Calculations on calcium titanium niobium oxide (Ca2TiNbO6) (No. 123) with DFT-PBEsol yield a formation enthalpy of -3.02 eV atom⁻¹. Calculations on hafnium molybdenum telluride (HfMoTe4) (No. 6) with SevenNet-l3i5 (machine-learned potential) (remark: doubtful: it includes the strain energy of another functional's geometry) yield a formation enthalpy of -0.50 eV atom⁻¹. With DFT-PBE, we obtain for the Ti-Co-Ni-Al compound TiCoNiAl (No. 99) a formation enthalpy of -0.51 eV atom⁻¹. Calculations on Mg3Al3InSc2O12 (No. 8) with SevenNet-0 (machine-learned potential) yield a formation enthalpy of -2.89 eV atom⁻¹. Calculations on titanium platinum palladium silicide (TiPt2PdSi4) (No. 6) with PET-OMat-S (machine-learned potential) yield a formation enthalpy of -0.57 eV atom⁻¹. With DFT-r2SCAN, we obtain for lanthanum yttriate (No. 8) a formation enthalpy of -3.80 eV atom⁻¹. With DFT-PBE, we obtain for the K-Mn-Sn compound K2Mn5Sn3 (No. 139) a formation enthalpy of 0.11 eV atom⁻¹. As measured, RhAl (Pm-3m) has a formation enthalpy of -212.7 kJ/mol (powder, direct synthesis calorimetry). With DFT-PBEsol, we obtain for RhAl (P3m1) a formation enthalpy of -0.37 eV atom⁻¹. With r2SCAN+rVV10, we obtain for CdCaSi2O6 (No. 15) a formation enthalpy of -2.85 eV atom⁻¹. Calculations on strontium zirconium hafnium oxide (Sr2ZrHfO6) (No. 99) with PW91 (remark: doubtful: it includes the strain energy of another functional's geometry) yield a formation enthalpy of -3.47 eV atom⁻¹. Calculations on copper zinc zirconium sulfide (Cu2ZnZrS4) (No. 121) with DFT-PBEsol yield a formation enthalpy of -0.81 eV atom⁻¹. With DFT-PBE, we obtain for terbium iron carbide (Tb2Fe17C2) (No. 12) a formation enthalpy of -0.06 eV atom⁻¹. As measured, AlPO4 (P3121) has a formation enthalpy of -1734 kJ/mol (hexagonal, 298.15 K). With SevenNet-0 (machine-learned potential), we obtain for berlinite (aluminum orthophosphate) (No. 152) a formation enthalpy of -2.70 eV atom⁻¹. Calculations on vanadium niobium silicide (VNbSi2) (No. 166) with PET-OMat-S (machine-learned potential) yield a formation enthalpy of -0.12 eV atom⁻¹. With vdW-DF-cx, we obtain for Sn3Pb3STe5 (No. 47) (remark: doubtful: it includes the strain energy of another functional's geometry) a formation enthalpy of -0.36 eV atom⁻¹. Calculations on the Na-Fe-Ag compound NaFe6Ag4 (No. 70) with DFT-PBE yield a formation enthalpy of 0.50 eV atom⁻¹. Calculations on ZnSnPAs (I212121) with PBE+D3(BJ) (remark: doubtful: it includes the strain energy of another functional's geometry) yield a formation enthalpy of -0.15 eV atom⁻¹. Calculations on lithium sodium arsenide (Li2NaAs) (No. 225) with r2SCAN+D3(BJ) yield a formation enthalpy of -0.75 eV atom⁻¹. With DFT-PBEsol, we obtain for hafnium zirconium titanium oxide (HfZr2TiO8) (No. 38) a formation enthalpy of -3.41 eV atom⁻¹. With PET-OMat-S (machine-learned potential), we obtain for In3AlN2P2 (P3m1) a formation enthalpy of -0.02 eV atom⁻¹. Calculations on MgCdSn8Se10 (P3m1) with DFT-r2SCAN yield a formation enthalpy of -0.40 eV atom⁻¹. With DFT-PBEsol, we obtain for Fe3Co2Ni (P-3m1) a formation enthalpy of 0.02 eV atom⁻¹. Calculations on magnesium nickel oxide (MgNi2O3) (No. 164) with WC (remark: doubtful: it includes the strain energy of another functional's geometry) yield a formation enthalpy of -1.27 eV atom⁻¹. Calculations on Ca2SbCl (P3m1) with DFT-PBEsol yield a formation enthalpy of -1.48 eV atom⁻¹. With DFT-PBEsol, we obtain for PtIr7Ge7Si (Cm) a formation enthalpy of -0.41 eV atom⁻¹. Calculations on GaBNP (No. 156) with PET-OMat-S (machine-learned potential) yield a formation enthalpy of -0.42 eV atom⁻¹. Calculations on Cd2Mg2SiGeO8 (No. 44) with DFT-PBE (remark: doubtful: it includes the strain energy of another functional's geometry) yield a formation enthalpy of -1.90 eV atom⁻¹. Calculations on zirconium molybdenum nitride (Zr2MoN3) (No. 71) with DFT-PBE (remark: doubtful: it includes the strain energy of another functional's geometry) yield a formation enthalpy of -1.40 eV atom⁻¹. With RPBE, we obtain for SnTiPbSrO6 (No. 25) (remark: doubtful: it includes the strain energy of another functional's geometry) a formation enthalpy of -2.02 eV atom⁻¹. Calculations on Mn5Ba2Ge3O18 (No. 174) with PBE+U yield a formation enthalpy of -2.06 eV atom⁻¹. Calculations on PbRbI2Br (No. 47) (Pmmm prior to relaxation) with DFT-r2SCAN (remark: doubtful: it includes the strain energy of another functional's geometry) yield a formation enthalpy of -1.31 eV atom⁻¹. With DFT-PBE, we obtain for Cr9Ga2Bi (Pmmm) a formation enthalpy of 0.21 eV atom⁻¹.